First-principles data

InSb; PBE+SOC (remark: without LO-TO splitting); highest phonon wavenumber at q = 0 (without LO–TO splitting) 164 cm-1; vs experimental value: highest zone-centre phonon = 179.6 cm⁻¹ (zincblende, 300 K, polarized micro-Raman)
Ge$_{3}$Si [R3m], (11$\bar{2}$0)-plane biaxial strain: +1.2%; DFT-PBEsol (remark: without LO-TO splitting); highest phonon wavenumber at q = 0 (without LO–TO splitting) 389 cm-1